Simulation summary

a (010)-oriented Cs2O6BrCl surface (No. 8) (film 6.4 angstroms in thickness) was studied in PBE+D4 (remark: doubtful: it includes the strain energy of another functional's geometry), where its surface energy per unit area equals 0.24 J/m².

Within PBE+D3(BJ), the neutral Sb vacancy in rhombohedral Sb2Se3 (No. 166) (35-atom supercell, Sb-rich conditions) is found to have a ΔE_f of 1.87 eV.

Within DFT-r2SCAN, a (11-20)-oriented W2MoTaN4 surface (No. 156) (film 7.2 angstroms in thickness) is found to have a work function of 4.38 eV.

Ge substituting for Al (site 3 of 3) in InGaAl3As5 (R3m) (1 in 12) was studied in DFT-PBE, where its energy of substitution equals 1.50 eV.

Within EAM (force field), a (001)-oriented NiCu4 surface (No. 12) (film 5.4 angstroms in thickness) is found to have a surface energy per unit area of 2.29 J/m².

An ultrathin sheet of PbBr2 (No. 62) (thickness of 2 layers) was studied in r2SCAN+rVV10, where its cleavage energy equals 0.16 J/m².

As measured, undoped W0.5Mo0.5S2 (alloy, P63/mmc) has a band gap of 1.4 eV (photoluminescence at ambient conditions). Re on the Mo site in ordered W0.5Mo0.5S2 (No. 51) (site fraction 1/4) was studied in DFT-PBE, where its calculated max. energy gap near E_F equals 0.489 eV and its calculated HOMO-LUMO gap equals 0.000 eV.

A sheet of HfTiTe3Se was studied in DFT-PBE, where its work function equals 4.85 eV.

Within HSE06@PBE, an ultrathin sheet of ordered SnSe0.25S0.75 (No. 6) (1-layer slab) is found to have a valence band maximum below the vacuum level of 4.47 eV.

Within DFT-PBEsol, an ultrathin sheet of t-BaSnF4 (1-layer slab) is found to have a calculated band gap of 4.16 eV.

Hf2Si3C5 (No. 8) was studied in DFT-r2SCAN, where its lattice constant a equals 5.658 Å, its cell parameter along the b axis equals 3.267 Å and its lattice parameter c equals 13.69 Å.

Within PET-OMAD-S (machine-learned potential), ordered CdTe0.75S0.25 (No. 215) is found to have a mean atomic volume of 31.7 Å³ per atom.

Within PBE0@PBE, a (11-20)-oriented wurtzite MgTe surface (film 6.8 angstroms in thickness) is found to have a valence band maximum below the vacuum level of 6.68 eV.

As measured, CdTe (F-43m) has a volume of 34.01 Å³/atom (diffraction). zinc-blende CdTe (F-43m) was studied in Stillinger-Weber (force field), where its mean atomic volume equals 34.4 Å³ per atom.

Neutral antisite Hg on the Cd sublattice (site 2 of 4) in Cd4HgSe2Te3 (No. 44) (30-atom supercell, referenced to the pure elements) was studied in PBE+D3 (remark: doubtful: it includes the strain energy of another functional's geometry), where its ΔE_f equals 0.79 eV.

The (110) surface of NiIn4 (Ccce) (5.4 Å film) was studied in DFT-PBE (remark: doubtful: it includes the strain energy of another functional's geometry), where its surface energy per unit area equals 0.46 J/m².

a (110)-oriented rutile GeO2 surface (film 6.3 angstroms in thickness) was studied in DFT-PBEsol, where its surface energy per unit area equals 0.83 J/m².

Within DFT-r2SCAN, a (11-20)-oriented Al3NPAs surface (No. 156) (film 3.7 angstroms in thickness) is found to have an electron affinity of 3.67 eV.

a (110)-oriented BaThTe4 surface (No. 12) (film 17.1 angstroms in thickness) was studied in DFT-PBEsol, where its work function equals 4.47 eV.

The (111) surface of CeAl3 (Pm-3m) (9.9 Å film) was studied in DFT-r2SCAN, where its surface energy per unit area equals 1.20 J/m².

A thin (0001)-oriented layer of GaP (around 13 angstroms thick, outermost gallium swapped out for boron) was studied in revPBE, where its work function equals 3.83 eV.

P on the C site (site 4 of 5) in Al4HfZrC5 (No. 160) (site fraction 1/15) was studied in rev-vdW-DF2, where its DOS within ~0.4 eV of E_F equals 0.122 states/eV per atom.

W substituting for Mo (next to 4 Ir and 8 Mo) in Mo6IrCu (P4/mmm) (8.33% W) was studied in DFT-PBE, where its DOS within ~0.4 eV of E_F equals 0.844 states/eV per atom.

Within AM05, Mg2ZnCd5O8 (No. 8) is found to have a hole conductivity effective mass (directional harmonic mean) of 0.512 m₀.